Calculated properties

PET-MAD-S 1.6 (machine-learned potential) run on rhombohedral GaIr (space group #166) finished: volume = 14.3 Å³ per atom [measured: GaIr (Pm-3m): volume = 13.55 Å³/atom (diffraction)]